{"compound": "TiSiC2", "space_group": "R3m", "system": "in the ZrSiC2 lattice", "method": "r2SCAN0", "calculated lowest direct band-gap energy E_dir [eV]": 2.954}
{"compound": "GeSi5", "space_group": "C2/m", "system": "-3% uniaxial strain along [010]", "method": "r2SCAN0", "calculated lowest direct band-gap energy E_dir [eV]": 1.750}
{"compound": "Ba3SrNb2O9", "space_group": "P-3m1", "system": "+3% (0001) biaxial strain", "method": "PBE", "calculated lowest direct band-gap energy E_dir [eV]": 2.734}
{"compound": "2H delafossite CuGaO2", "system": "-0.5% (0001) biaxial strain", "method": "SCAN", "calculated lowest direct band-gap energy E_dir [eV]": 1.929, "observed": "unstrained CuGaO2 (Pna21): band gap 1.47 eV (powder, diffuse reflectance absorption edge)"}